| Crystal | Symmetry | Theory | V/N [Å³ per atom] | measured |
|---|---|---|---|---|
| monoclinic Ni$_{5}$Mo$_{9}$O$_{32}$ | P2, monoclinic | r²SCAN+U+rVV10 | 11.1 | - |
| La2Zr4Al3C3 | C2/m | r2SCAN meta-GGA | 19.0 | - |
| Nd4TeSe5 | I-4 | r2SCAN meta-GGA | 27.8 | - |
| ZnBeAsN3 | Cc | HSE06 hybrid DFT | 9.9 | - |
| tetragonal Ta$_{2}$NbTe$_{2}$ | I4/mmm, tetragonal | r²SCAN+rVV10 | 22.4 | - |
| Nd2MgCu2 | P4/mbm | r2SCAN meta-GGA | 23.3 | volume 23.26 Å³/atom (diffraction) |
| Co2MoAl | Fm-3m | r2SCAN meta-GGA | 12.6 | - |
| monoclinic Pd$_{6}$Ga$_{2}$B | P2$_{1}$/c, monoclinic | r2SCAN meta-GGA | 14.2 | - |
| benitoite (BaTiSi$_{3}$O$_{9}$) | - | r2SCAN meta-GGA | 13.4 | volume 13.31 Å³/atom (diffraction) |
| Fe2Al3Si | Fd-3m | r2SCAN meta-GGA | 12.9 | - |
| monoclinic MgZnGaS$_{3}$Cl | P2$_{1}$/c, monoclinic | HSE06 hybrid DFT | 22.6 | - |
| Ti2BiAs | P63/mmc | r2SCAN meta-GGA | 19.9 | - |
| monoclinic Cs$_{2}$Ca$_{2}$BiSb | P2$_{1}$/m, monoclinic | r²SCAN+rVV10 | 40.0 | - |
| cubic Ac$_{3}$GeN | Pm-3m, cubic | r2SCAN meta-GGA | 29.0 | - |
| Sr2Mn2O4Se | Pnma | r2SCAN meta-GGA | 17.0 | - |
| orthorhombic Co$_{3}$As$_{2}$O$_{6}$ | Pbam, orthorhombic | r²SCAN+U | 15.9 | - |